First-principles data

LaTaN2O (Pmc21), (110) surface, 9.9 Å thick film by r2SCAN+D3(BJ) -> theoretical smallest direct gap 2.317 eV [measured: bulk LaTaN2O (alloy, Imma): band gap = 2.0 eV (optical measurement)]
ordered Cd0.5Hg0.5S (Pmc21), (010) surface, 7.2 Å thick film by HSE -> theoretical smallest direct gap 1.923 eV
Ge2Si (P2/m), (100) surface, hydrogen-terminated film, 10.3 Å thick by HSE12s -> theoretical smallest direct gap 1.886 eV
CaZnSi (P63/mmc), (11-20) surface, 4.2 Å thick film by HSE -> theoretical smallest direct gap 0.575 eV
hexalithium uranate (R-3m), (10-11) surface, 5.2 Å thick film by HSEsol -> theoretical smallest direct gap 4.151 eV
ordered Cd0.4Zn0.6S (Cm), (010) surface, 3.9 Å thick film by GGA-PBEsol -> theoretical smallest direct gap 2.454 eV
ordered Si0.5Sn0.5 (P4322), (001) surface, hydrogen-terminated film, 11.9 Å thick by WC -> theoretical smallest direct gap 0.984 eV
ordered Cd0.6Hg0.4Se0.4Te0.6 (Cm), (010) surface, 6.7 Å thick film by SCAN+rVV10 -> theoretical smallest direct gap 1.230 eV
Ca2AlGeAs (P21/m), (010) surface, 12.7 Å thick film by r²SCAN -> theoretical smallest direct gap 0.749 eV
Al2MoO6 (P42/mnm), (100) surface, 6.7 Å thick film by r²SCAN -> theoretical smallest direct gap 0.809 eV
ordered Hf0.5Ti0.5S2 (C2/m), freestanding sheet, 4 layers thick by SCAN+rVV10 -> theoretical smallest direct gap 0.637 eV
Li5ReN4 (Pmmn), (010) surface, 13.4 Å thick film by MS-PBEl -> theoretical smallest direct gap 2.796 eV
ordered In0.2Al0.8As0.2Sb0.8 (R3m), (11-20) surface, 6.5 Å thick film by DFT-LDA -> theoretical smallest direct gap 0.282 eV
alpha-cristobalite silica (P41212), (001) surface, 7.0 Å thick film by HSE -> theoretical smallest direct gap 5.415 eV [measured: bulk SiO2 (P42/mnm): optical gap = 8.75 eV (single crystal, 290 K, optical absorption threshold)]
ordered SnS0.5Se0.5 (Pmc21), freestanding sheet, 1-layer by GLLB-SC -> theoretical smallest direct gap 2.537 eV
TaMoReS6 (Cm), freestanding sheet, 1-layer by r2SCAN+D3(BJ) -> theoretical smallest direct gap 1.359 eV
H3OBr (R3m), freestanding sheet, 1-layer by r2SCAN+rVV10 -> theoretical smallest direct gap 6.316 eV
tristrontium aluminate (I4/mmm) by r2SCAN+D4 -> theoretical smallest direct gap 2.783 eV [measured: Sr3Al2O6 (Pa-3): band gap = 6.3 eV]
SnZnO2 (Pm) by HSE03 -> theoretical smallest direct gap 2.032 eV
HfSSe (C2/c) by r2SCAN+D3(BJ) -> theoretical smallest direct gap 1.216 eV
BaAl2Ti2O8 (P-3), (10-11) surface, 12.3 Å thick film by HSE -> theoretical smallest direct gap 5.796 eV
NaSrBi (P-62m), (10-10) surface, 21.6 Å thick film by HSE -> theoretical smallest direct gap 0.648 eV
La5P4As (Immm), (100) surface, 8.5 Å film by HSE -> theoretical smallest direct gap 0.663 eV
YInSe2 (R3m) by HISS -> theoretical smallest direct gap 2.614 eV, hole mass (harmonic mean over directions) 0.239 m_e